DFT results

According to DFT-r2SCAN, GeSiN₂O (Cc) has an incompressibility of 104 GPa.
At the DFT (LDA) level, La3CoSn (Pm-3m) shows an incompressibility of 57 GPa.
At the EAM (force field) level, Co₄Pd₃Pt (I4/mmm) shows an incompressibility of 212 GPa.
At the PET-OMat-S (machine-learned potential) level, AgInSnS4 (I-4) shows an incompressibility of 26 GPa.
According to DFT-PBEsol, Mn2Co3In (Cmmm) has an incompressibility of 196 GPa.
According to DFT-PBEsol, HfNbZnIn (P4mm) has an incompressibility of 131 GPa.
At the PET-MAD-S 1.6 (machine-learned potential) level, In3Al2NAs4 (R3m) shows an incompressibility of 69 GPa.
At the DFT-PBEsol level, Ir (R-3m) shows an incompressibility of 388 GPa. In experiments on Ir (Fm-3m), the bulk modulus is 355 GPa.
At the PET-OMAD-S (machine-learned potential) level, ordered Ga₀.₂₅Al₀.₇₅As (I-42m) shows an incompressibility of 66 GPa.
At the HISS level, ordered CuAlSe₀.₅S₁.₅ (C2) shows an incompressibility of 80 GPa.
According to DFT-PBEsol, Na₂SrSnBr₆ (R3) has an incompressibility of 20 GPa.
At the SevenNet-0 (machine-learned potential) level, Hf4PtCu (P4/mmm) shows an incompressibility of 137 GPa.
According to MACE-MPA-0 (machine-learned potential), LaZrNi₂ (Amm2) has an incompressibility of 68 GPa.
According to PET-MAD-S 1.6 (machine-learned potential), Al3P2As (Imm2) has an incompressibility of 75 GPa.
According to DFT-HSE06, PtAl₆ (C2/m) has an incompressibility of 106 GPa.
At the DFT (LDA) level, WRh₃ (Pm-3m) shows an incompressibility of 338 GPa.